Compound  Symmetry  Case  experiment  Method  Remark  Result
LaCr2SiGeC  P4mm  -  -  MN15-L  -  near-Fermi-level density of states (DOS, window half-width ≈ 0.4 eV) 0.493 states/eV per atom; spin polarization near the Fermi level 58.83 %; maximum local spin moment 2.643 Bohr magnetons
AlSF  P3m1  -  -  HSE06+BSE  -  binding energy of the first direct exciton 1.056 eV; energy of the first bright exciton 4.999 eV; 589 nm refractive index with excitonic contributions included 2.016
BeMg3Te2S2  Cm  -  -  WC  doubtful: it includes the strain energy of another functional's geometry  mixing enthalpy with respect to Cm BeMg3Te4 and Cm BeMg3S4 60.09 meV per atom
V3Fe5  R32  -  -  PBEsol  doubtful  lowest optical-branch frequency at the BZ center (negative for an imaginary mode) 156.9 cm-1
LaLuNSeF  C2/m  -  -  PBEsol  doubtful  directional harmonic mean hole mass ⟨1/mh*⟩⁻¹ 2.034 m₀
La5YIn2N2  I4/mmm  -  -  r2SCAN+SOC  -  formation energy from the elements -1.06 eV per atom
ordered CsMgP0.5Sb0.5  P4mm  -  -  r²SCAN  -  volume 32.8 Å3/atom
ordered Mg0.8Hg0.2Se0.2Te0.8  I-4  -  -  MACE-MPA-0 (machine-learned potential)  without LO-TO splitting  maximum zone-center phonon frequency (no LO-TO splitting) 249 cm-1
MgAgBi  P4/nmm  -  -  r²SCAN  -  ρ 7.998 g/cm3; average distance from each atom to its closest neighbor 2.974 angstrom; a 4.524 angstrom; c 6.921 angstrom; mean Bi-site bond distance (CN = 9) 3.102 angstrom
GaAl2N3  I-4m2  +1.6% uniaxial strain along [100]  -  r²SCAN  -  c 13.08 angstrom; ρ 4.235 g/cm3; average distance from each atom to its closest neighbor 1.904 angstrom; minimum distance from Ga to its nearest neighbors 1.950 angstrom; d_max from Ga to its first coordination shell 1.957 angstrom; average transverse strain -0.395 %
InB3As2Sb2  R3m  -  -  PET-MAD-S 1.6 (machine-learned potential)  -  bulk modulus B 88 GPa
Sb4O2S2TeSe  Cm  -  -  rVV10  -  volume 24.9 Å3/atom
Ti2PdAg  P4/mmm  -  -  HSE06  -  formation energy from the elements -0.17 eV per atom
ordered Ga0.2In0.8As0.6P0.4  R3m  at 1 GPa  -  r²SCAN  without LO-TO splitting  maximum zone-center phonon frequency (no LO-TO splitting) 336 cm-1
SnB2TiO6  R-3  +1.6% biaxial strain in the (11-20) plane, other dimensions held  -  PBEsol  without LO-TO splitting  maximum zone-center phonon frequency (no LO-TO splitting) 1190 cm-1
MgGa2HfO6  R3  -  -  r2SCAN+D3(BJ)  -  electron effective mass 0.38 m₀
Mg2Hg2Se3Te  P3m1  -  -  r²SCAN  -  volume 29.6 Å3/atom
LaAgAlSi2  I4mm  -  -  HSE06  -  formation energy from the elements -0.37 eV per atom
TiTa2Mo  F-43m  on the lattice of TiV2Mo  -  r²SCAN  -  near-Fermi-level density of states (DOS, window half-width ≈ 0.2 eV) 1.163 states/eV per atom; mean Fermi velocity ⟨vF⟩ 5.599 10⁵ m/s; directionally averaged bare plasma frequency 8.856 eV; direction-averaged ρλ 4.137 10⁻¹⁶ Ω m²
In2Ga2BAs5  I-4m2  -  -  HISS  -  theoretical Eg (direct) 0.999 eV; directional harmonic mean hole mass ⟨1/mh*⟩⁻¹ 0.147 m₀
BaZrPt  P4/nmm  -  -  MACE-MPA-0 (machine-learned potential)  -  elastic tensor component C44 14.78 GPa; Poisson's ratio (Voigt–Reuss–Hill average) 0.298; polycrystalline longitudinal sound velocity 2.814 km s⁻¹; polycrystalline transverse sound velocity 1.509 km s⁻¹; θD^el 161.5 K
ordered Mg0.5Zn0.5O  I-42d  -  -  LDA  -  volume 11.5 Å3/atom
W3V2C5  P-6m2  -  -  SevenNet-0 (machine-learned potential)  -  bulk modulus B 313 GPa
ZnGa2Se4  P-42m  -  ZnGa2Se4 (alloy, I-42m): highest zone-centre phonon = 260.4 cm⁻¹ (room-temperature Raman)  HSE06  without LO-TO splitting  maximum zone-center phonon frequency (no LO-TO splitting) 274 cm-1